DFT results

[MACE-MPA-0 (machine-learned potential)] NiAs-type chromium monoantimonide: lowest q = 0 optical phonon frequency ν_opt (minus sign if imaginary) = 118.9 cm^-1
[PBEsol] tetragonal hafnium zirconate (HfZrO4) in P-4m2, #115, +2% biaxial strain in the (001) plane (remark: doubtful): lowest q = 0 optical phonon frequency ν_opt (minus sign if imaginary) = 22.58 cm^-1
[SevenNet-0 (machine-learned potential)] BaSrHfNbO6 in Pmmm: lowest q = 0 optical phonon frequency ν_opt (minus sign if imaginary) = 40.85 cm^-1
[PET-OMAD-S (machine-learned potential)] tetragonal HgN2Zr2 in P4mm, #99: lowest q = 0 optical phonon frequency ν_opt (minus sign if imaginary) = -37.85 cm^-1
[MACE-MPA-0 (machine-learned potential)] trigonal Se in P3121: lowest q = 0 optical phonon frequency ν_opt (minus sign if imaginary) = 60.18 cm^-1
[GFN1-xTB (tight binding)] monoclinic CGe3 in P21/m, #11: lowest q = 0 optical phonon frequency ν_opt (minus sign if imaginary) = -711.1 cm^-1
[PBEsol] tetragonal CsAuCl3 perovskite in I4/mmm, +2.4% uniaxial strain along [001]: lowest q = 0 optical phonon frequency ν_opt (minus sign if imaginary) = 32.05 cm^-1
[PET-MAD-S 1.6 (machine-learned potential)] cubic Ru3Ta in Pm-3m, #221: lowest q = 0 optical phonon frequency ν_opt (minus sign if imaginary) = 114.0 cm^-1
[PBE] w-BN in P63mc, at 2 GPa: lowest q = 0 optical phonon frequency ν_opt (minus sign if imaginary) = 474.9 cm^-1, average electronic part of the relative permittivity = 4.550, directionally averaged long-wavelength refractive index = 2.133, Δn (ne − no) = 0.037 [measured: BN (hexagonal layered (hBN), P63/mmc) at ambient pressure: size of the birefringence 0.9 (single crystal, at 250 nm, optically negative, imaging spectroscopic ellipsometry); BN (zincblende, F-43m) at ambient pressure: electronic permittivity 4.5, refractive index 2.117 (visible range)]
[r2SCAN] trigonal Cd3HgS2Se2 in P3m1, #156, +3% biaxial strain in the (0001) plane: lowest q = 0 optical phonon frequency ν_opt (minus sign if imaginary) = 23.65 cm^-1
[PET-MAD-S 1.6 (machine-learned potential)] hexagonal CN2Nb2Ta in P-6m2, #187: lowest q = 0 optical phonon frequency ν_opt (minus sign if imaginary) = 127.5 cm^-1
[PBEsol] InScN2 in P4/mmm: lowest q = 0 optical phonon frequency ν_opt (minus sign if imaginary) = 150.2 cm^-1